Calculations on tetragonal ordered Cd0.75Zn0.25Te (I-42m, No. 121) (temperature: 300, bands: hse06, carriers: electrons, doping: 19) with strained cells' levels (r2SCAN, without spin-orbit coupling) yield an electrons' deformation potential of 5.7 eV. With HSE06, we obtain for lautite (CuAsS) (Pnma) a magnetic moment of 0.0 μB/atom. Calculations on orthorhombic YSeCl (Pmmn, No. 59) (gap: HSE06, wavelength: 589, thickness: 500) with r2SCAN+D4 with independent particles and HSE06's gap, at 589 nm yield a refractive index at 589 nm, if that lies below the direct gap of 2.26 and a birefringence at 589 nm, if that lies below the direct gap of 0.316. With r2SCAN+rVV10, for the best-conducting or the mean polarisation, we obtain for NaTl2GaSb2 (Ibam) (remark: above a zero of ε1 at 0.53 eV that is too damped to count) an energy of the lowest plasmon for the best-conducting or the mean polarisation of 12.01 eV. Calculations on rhombohedral NaCu6Se4 (R-3m, No. 166) with r2SCAN+rVV10 yield a density of 6.27 g/cm³, an energy above competing phases of 45 meV/atom, a cohesive energy of 3.63 eV/atom and a states at Fermi level of 0.34 per eV per atom. With r2SCAN, we obtain for tetragonal Na2PtH4 (I4/mmm, No. 139) a density of 4.50 g/cm³ and an energy above competing phases of -31 meV/atom. With r2SCAN, we obtain for rhombohedral KBe2(BO3)F2 (R32, No. 155) a volume of 12 Å³/atom. When it is measured, the volume is 11.78 Å³/atom (diffraction). Calculations on triclinic KMo3Se9 (P1, No. 1) with r2SCAN+rVV10 yield a formation energy of -0.6 eV/atom.